* S4 Sn1 Ti1, two-dimensional (2D) nanosheet: HSE06 calculated minimum direct band gap 1.652 eV
* ordered YSc<sub>0.5</sub>Al<sub>0.5</sub>N<sub>2</sub> (P2/m, No. 10): RPBE calculated minimum direct band gap 0.369 eV
* zinc-blende PbS: HSE06 calculated minimum direct band gap 1.778 eV; vs lab value: PbS (rocksalt, Fm-3m): smallest direct gap 0.41 eV (300 K)
* wurtzite ZnSe (P6<sub>3</sub>mc, No. 186), +3% biaxial strain in the (0001) plane, other dimensions held: PBE calculated minimum direct band gap 0.954 eV; vs lab value: unstrained ZnSe (wurtzite, P63mc): band gap 2.8 eV
* ordered Hf<sub>0.5</sub>Zr<sub>0.5</sub>O<sub>2</sub> (Pmmn, No. 59), +1% uniaxial strain along [100], other dimensions held: AM05 calculated minimum direct band gap 4.101 eV
* ordered Mg<sub>0.25</sub>Cd<sub>0.5</sub>Hg<sub>0.25</sub>Se (Cm, No. 8): r2SCAN calculated minimum direct band gap 1.009 eV
* HfZr2TiO8 (I-42m), -3% biaxial strain in the (110) plane: HSE06 calculated minimum direct band gap 5.166 eV
* rutile GeO<sub>2</sub> (P4<sub>2</sub>/mnm, No. 136), at 15 GPa: PBE+D3 calculated minimum direct band gap 1.503 eV; vs lab value: GeO2 (rutile, P42/mnm) at ambient pressure: band gap 4.68 eV
* ordered CdSe<sub>0.5</sub>Te<sub>0.5</sub> (P-4m2, No. 115): PBE calculated minimum direct band gap 0.373 eV
* As2 Ga3 P1 (P3m1, No. 156), +1.5% biaxial strain in the (0001) plane: PBE0@PBE calculated minimum direct band gap 1.672 eV
* B1 Ga1 N2 (Pmm2, No. 25): GW (G0W0 from PBE) calculated minimum direct band gap 3.740 eV
* 4H-ZnS (P63mc), started as P63mc (form 2): HSE06@PBE calculated minimum direct band gap 3.184 eV; vs lab value: band gap 3.85 eV (4H)
* O6 V2 Zn1 (C2, No. 5), +1.5% uniaxial strain along [001]: LDA calculated minimum direct band gap 2.546 eV; vs lab value: unstrained O6 V2 Zn1 (C2/m): smallest direct gap 2.6 eV (powder, diffuse reflectance)
* K4PCl (P-6m2): GW (G0W0 from PBE) calculated minimum direct band gap 1.223 eV
* As1 Ga3 P2 (P3m1, No. 156): PBEsol+D3(BJ) calculated minimum direct band gap 1.286 eV
* Mo1 Se1 Te1 (Pm, No. 6), +1.6% biaxial strain in the (001) plane: PBE+D2 calculated minimum direct band gap 0.744 eV